- In2SeS [R3m], sheet, 2 layers: HSE06@PBE computed min. direct gap 1.857 eV
- omega-phase Ti, (0001) face, 10.4 Å film: DFT (PBEsol) density of states within about 0.2 eV of the Fermi energy 1.397 states/eV per atom
- HfCs$_2$F$_6$ [No. 147], neutral Cs vacancy defect, 27-atom cell, from the pure elements: SevenNet-l3i5+D3(BJ) (machine-learned potential) formation energy 5.2 eV
- GeSi$_{13}$ [No. 160]: DFT-LDA (remark: doubtful: it includes the strain energy of another functional's geometry) formation energy 0.0 eV per atom
- Mo$_2$Ti [No. 11]: PET-OMat-S (machine-learned potential) formation energy -0.1 eV per atom
- SnGeSb$_4$Te$_8$ [No. 8]: MACE-MPA-0+D3(BJ) (machine-learned potential) formation energy -0.2 eV per atom
- rhombohedral Bi [R-3m], (11-20) surface, 13.8 Å film: DFT (PBE) computed band gap 0.0 eV; vs experimental value: bulk Bi (R-3m): smallest direct gap 0.01 eV (semimetal, gap at L point, approximate)
- SnSi$_2$GeO$_8$ [No. 5]: DFT (PBEsol) computed band gap 3.4 eV
- TiHfTe$_4$ [No. 164], neutral H interstitial, 24-atom cell, from the pure elements: r2SCAN+rVV10 (remark: doubtful: it includes the strain energy of another functional's geometry) formation energy 0.7 eV
- Na4Li2MnCl8 [I4/mmm], S substituting for Cl (next to 2 Li and 4 Na), 1 in 16: HSE06 hybrid DFT (remark: doubtful: the moment doesn't fit the electron count, so bands are partly filled on this k-mesh) computed largest gap near E$_F$ 5.098 eV, computed occupied-unoccupied gap 0.000 eV, total spin magnetic moment of the cell 10.61 μ_B, largest atomic spin magnetic moment 4.398 μ_B
- KMgBi [P4/nmm]: HSE06@PBE computed min. direct gap 1.020 eV; vs experimental value: band gap 0.02 eV (single crystal, 5.2 K, scanning tunnelling spectroscopy)
- AgLi$_3$NaCl$_3$Br$_2$ [No. 44]: DFT (PBEsol) ρ$_{calc}$ 3.475 g/cm^3, mean nearest-neighbour distance 2.631 Å, lattice parameter along the a axis 3.803 Å, b lattice parameter 5.511 Å, unit-cell parameter c 19.05 Å, average distance from Na to its 6 nearest neighbors 2.797 Å
- Al$_6$N$_5$P [No. 8], neutral Al vacancy defect (site 2 of 6), 36-atom cell: r2SCAN meta-GGA computed largest gap near E$_F$ 1.016 eV, computed occupied-unoccupied gap 0.772 eV
- FeB-type HfSi, (0 0 1) face, 13.0 Å film: r2SCAN meta-GGA density of states within about 0.2 eV of the Fermi energy 0.565 states/eV per atom
- MoWTe$_4$ [No. 11], Sb atom occupying a Te lattice site (site 1 of 4), 6.25% Sb: PBE+D3(BJ) lattice parameter along the a axis 6.332 Å, b lattice parameter 3.474 Å, unit-cell parameter c 13.18 Å, mean distance between the dopant and its 3 nearest neighbours 2.811 Å, change in cell volume per atom -0.620 %
- zinc-blende GaP [F-43m], Si substituting for P, 1 in 16: WC computed largest gap near E$_F$ 1.300 eV, computed occupied-unoccupied gap 0.000 eV; vs experimental value: GaP (F-43m): band gap 2.2 eV (p-type)
- TeSe$_5$ [No. 5], (1 0 0) face, 21.0 Å film: DFT (PBEsol) computed band gap 0.5 eV
- PbSnGe$_2$Se$_2$S$_2$ [No. 1]: SevenNet-0 (machine-learned potential) incompressibility 24 GPa
- BiSbTe$_3$ [No. 160], freestanding sheet, 1 layer: r2SCAN meta-GGA (remark: doubtful) VBM depth below vacuum 5.2 eV
- rock-salt InSe [Fm-3m], Sb substituting for In, 1 in 16: DFT (PBE) lattice parameter along the a axis 5.935 Å, mean distance between the dopant and its 6 nearest neighbours 2.939 Å, change in cell volume per atom 0.762 %
- HgCd$_2$F$_6$ [No. 164], Cu atom occupying a Cd lattice site, 1 in 8: DFT (PBEsol) total spin magnetic moment of the cell 1 μ_B, largest atomic spin magnetic moment 0.715 μ_B
- SnGeSiN4 [Pm]: PET-OMat-S+D3(BJ) (machine-learned potential) formation energy -0.3 eV per atom
- wurtzite MgTe [P63mc], (10-10) surface, 11.9 Å film: r2SCAN meta-GGA conduction band minimum below the vacuum level 3.0 eV
- Si2GeC [P-4m2]: DFT (PBEsol) incompressibility 123 GPa
- NiSi, thin (001)-oriented layer, about 8 Å thick: DFT-LDA density of states within about 0.2 eV of the Fermi energy 0.528 states/eV per atom
- Ca$_6$N$_2$SbAs [No. 225], neutral O interstitial, 30-atom cell: DFT (PBE) largest displacement magnitude among host-lattice atoms 0.397 Å
- Ni2Cu3 [C2/m], (001) surface, 4.0 Å film: PET-OMat-S (machine-learned potential) E$_{surf}$ 2.4 J/m^2
- Ir$_3$Hf [No. 221], (1 1 1) face, 9.1 Å film: DFT (PBE) density of states within about 0.2 eV of the Fermi energy 1.068 states/eV per atom
- Cu$_6$Ag [No. 12], (0 0 1) face, 11.5 Å film: DFT-LDA (remark: doubtful: it includes the strain energy of another functional's geometry) E$_{surf}$ 2.6 J/m^2
- SnSb [I-4m2], (100) surface, 6.1 Å film: DFT (PBE) vacuum work function 3.9 eV
- SnSi$_2$Ge$_3$ [No. 156]: PET-OMAD-S (machine-learned potential) Voigt–Reuss–Hill shear modulus 32.10 GPa, Hill Young's modulus E$_H$ 82.52 GPa, C11 112.3 GPa, C12 41.05 GPa, C13 36.15 GPa, C33 125.7 GPa
- B2 RhAl [Pm-3m], (110) surface, 6.4 Å film: DFT (PBEsol) density of states within about 0.2 eV of the Fermi energy 0.481 states/eV per atom